We ran HSE06 on CuI (space group P3m1) and found that its computed VBM–CBM gap is 1.5 eV. Measurements on CuI (γ, F-43m) find a band gap of 3.1 eV (direct).
When Cs2NiI2Br4 (space group I4/mmm) is calculated with r2SCAN+rVV10, the computed VBM–CBM gap is 0.6 eV.
We ran r2SCAN on Ba2FeOsO6 (space group P6_3mc) and found that its computed VBM–CBM gap is 1.1 eV.
When BaAs3 (space group C2/m) is calculated with PBE, the computed VBM–CBM gap is 0.0 eV.
When MgZnSb (space group P-3m1) is calculated with HSE06, the computed VBM–CBM gap is 0.0 eV.
When Ac4Te5S (space group P2_1/m) is calculated with HSE06, the computed VBM–CBM gap is 1.1 eV.
When Si(CN2)2 (space group P-4n2) is calculated with HSE06, the computed VBM–CBM gap is 5.7 eV.
When Rb2Li4Te3 (space group I4/mmm) is calculated with DD-r2SCANH with spin-orbit coupling, the computed VBM–CBM gap is 3.9 eV.
We ran HSE06 on DyBS3 (space group R-3) (remark: 4f levels left out) and found that its computed VBM–CBM gap is 2.7 eV.
We ran HSE06 on Cd(OH)2 (space group Cmc2_1) and found that its computed VBM–CBM gap is 3.2 eV. In the lab, Cd(OH)2 (P-3m1) shows a band gap of 4.45 eV (nanostructure, 40 nm, optical absorption).
We ran DD-RSH-CAM with spin-orbit coupling on Li2Mg3Te4 (space group P-43m) and found that its computed VBM–CBM gap is 3.8 eV.
When Cs2SrBr2Cl2 (space group I2_12_12_1) is calculated with DD-r2SCANH with spin-orbit coupling, the computed VBM–CBM gap is 6.9 eV.
We ran HSE06 on RbKO (space group P-62m) and found that its computed VBM–CBM gap is 3.3 eV.
We ran an optimally tuned hybrid with spin-orbit coupling on chalcopyrite GaAlAs2 (space group I-42d) and found that its computed VBM–CBM gap is 2.1 eV.
When HoSeF (space group P4/nmm) is calculated with HSE06 (remark: 4f levels left out), the computed VBM–CBM gap is 1.8 eV.
When CsIO3 (space group R3m) is calculated with HSE06, the computed VBM–CBM gap is 4.1 eV. Experiment gives CsIO3 (R3m) a band gap of 4.2 eV (powder).
We ran PBE on LiBH4 (space group P42/nmc) and found that its computed VBM–CBM gap is 6.1 eV.
We ran HSE06 on LiAuO2 (space group Pmna) and found that its computed VBM–CBM gap is 3.0 eV.
We ran HSE06 on titanite-type CaAlTaO5 and found that its computed VBM–CBM gap is 5.6 eV.
When Pb4CuO4Br (space group C2/m) is calculated with r2SCAN+rVV10, the computed VBM–CBM gap is 1.4 eV.
We ran HSE06 on AgAl2Te3I (space group Cm) and found that its computed VBM–CBM gap is 2.0 eV.
We ran HSE06 on Rb3YF6 (space group P-31c) and found that its computed VBM–CBM gap is 8.1 eV.
We ran HSE06 on CsAuBr4 (space group P2_1/c) and found that its computed VBM–CBM gap is 2.5 eV.
We ran r2SCAN on NaAgF4 (space group I4/mcm) and found that its computed VBM–CBM gap is 1.8 eV.